First-principles data

When wolframite-type gallium tantalate in P2/c (+2.4% biaxial strain parallel to (001)) is calculated with evGW@r2SCAN, the calculated lowest direct bandgap is 6.070 eV.

We ran DFT-HSE06 on PtRhLaCa in Amm2 and found that its calculated energy gap is 0.00 eV.

When ZnZrSc2 in P4/mmm is calculated with MS-B86bl, the cell volume per atom is 21.5 Å³/atom.

When magnesium germanium nitride in R-3m (-1% biaxial strain parallel to (10-10)) is calculated with WC, the calculated energy gap is 2.46 eV. When MgGeN2 (Pna21) is measured, the band gap is 4.28 eV (film, optical transmittance).

We ran PET-MAD-S 1.6 (machine-learned potential) on Mo3Nb5C4 in Cm and found that its bulk modulus is 226 GPa.

We ran DFT-HSE06 on LaGdN2 in R-3m (remark: doubtful) and found that its calculated energy gap is 0.56 eV.

We ran PET-OMat-S (machine-learned potential) on Au7V in Fm-3m and found that its shear modulus (VRH average) is 16.26 GPa, its Young's modulus E in the Hill approximation is 46.84 GPa, its c11 is 144.4 GPa, its c12 is 125.0 GPa, its c44 is 22.94 GPa and its Voigt-Reuss-Hill Poisson ratio ν_VRH is 0.441.

When PbHfGe2O8 in Cmmm is calculated with DFT-PBEsol, the electron effective mass is 0.23 m₀.

We ran r2SCAN+rVV10 on InZnCaBa in F-43m and found that its DOS within ~0.2 eV of E_F is 0.665 states/eV per atom and its mean magnitude of the group velocity on the Fermi surface is 5.019 10⁵ m/s.

We ran DFT-PBEsol on Au2GaBS4 in I-4 and found that its softest optical mode frequency at q = 0 (negative if unstable) is -26.35 cm-1.

We ran PET-OMAD-S (machine-learned potential) on YRh3Ga2 in P6/mmm and found that its c44 is 77.70 GPa, its Voigt-Reuss-Hill Poisson ratio ν_VRH is 0.292, its v_L (polycrystal) is 5.340 km/s, its v_t (polycrystal) is 2.893 km/s and its elastic-constant Debye temperature T_D is 377.7 K.

We ran rSCAN on Li2RbCsCl4 in Amm2 and found that its electron effective mass is 0.45 m₀.

When InScY2N4 in Cmmm is calculated with RS-DDH, the calculated energy gap is 1.61 eV.

When SnCu2 in P-3m1 (constrained to the Cu2Al lattice) is calculated with DFT-HSE06, the calculated energy gap is 0.00 eV.

When potassium in Im-3m (+2% biaxial strain parallel to (001)) is calculated with DFT-PBEsol, the basal-plane resistivity scaling figure of merit (ρ_0λ) is 21.89 10⁻¹⁶ Ω m², the c-axis resistivity–mean free path product is 21.93 10⁻¹⁶ Ω m², the ΔE vs. the undeformed cell is 0.639 meV atom⁻¹ and the average in-plane stress (tensile positive) is 0.065 GPa.

When VAgBaLiSe4 in I-4 is calculated with vdW-DF-cx, the net spin moment is 0.12 μB/atom.

When Cu2Ti3AgPt4 in Pmmm is calculated with EAM (force field), the shear modulus (VRH average) is 45.81 GPa, the Young's modulus E in the Hill approximation is 125.5 GPa, the maximum zone-centre vibrational frequency of the computational cell is 260.1 cm-1, the Voigt-Reuss-Hill Poisson ratio ν_VRH is 0.370, the v_L (polycrystal) is 4.173 km/s and the v_t (polycrystal) is 1.897 km/s.

When BiCa2ScO6 in R3 is calculated with r2SCAN+D3(BJ)-ATM, the cell volume per atom is 13.1 Å³/atom.

When AuPt4 in C2/m is calculated with optB88-vdW, the DOS within ~0.4 eV of E_F is 1.243 states/eV per atom.

When BaAg3Si in R3m is calculated with DFT-PBEsol, the E_f is -0.19 eV atom⁻¹.

We ran DFT (LDA) on AgKRbAs in P21/m (remark: doubtful) and found that its directionally averaged hole effective mass (harmonic mean) is 2.822 m₀.

When SnGeO4 in Pmmm (+3% uniaxial deformation along [100]) is calculated with rigid-ion Morse (force field) (remark: without LO-TO splitting), the ω_max(Γ) is 938 cm-1.

We ran MS0 on CuLuO2 in P63/mmc (-1.5% biaxial strain parallel to (10-10)) and found that its cell volume per atom is 14.4 Å³/atom.

We ran r2SCANh on AlSc5YN7 in R3m and found that its calculated energy gap is 1.00 eV.

When AgZnTi4Zr6 in I4/mmm is calculated with DFT-r2SCAN (remark: without LO-TO splitting), the ω_max(Γ) is 226 cm-1.

When Mg2Cd3ZnSe6 in C222 is calculated with DFT-PBEsol, the bulk modulus is 52 GPa.

When Pd3Mo in Pmm2 is calculated with PET-OMAD-S (machine-learned potential), the softest optical mode frequency at q = 0 (negative if unstable) is 79.54 cm-1.

We ran MEAM (force field) on Fe2Mn in Cmcm (+1.2% biaxial strain parallel to (100)) and found that its ΔE vs. the undeformed cell is 2.069 meV atom⁻¹ and its average in-plane stress (tensile positive) is 2.325 GPa.

We ran DFT-PBEsol on Li2VI3F in Immm and found that its net spin moment is 0.43 μB/atom.

We ran DFT-PBEsol on CaMgS2 in P4/mmm and found that its bulk modulus is 68 GPa.

We ran DFT-HSE06 on Ba2AlTaO6 in Fm-3m and found that its electron effective mass is 0.84 m₀.

We ran DFT-r2SCAN on Al3PAsSb in C222 and found that its cell volume per atom is 24.1 Å³/atom.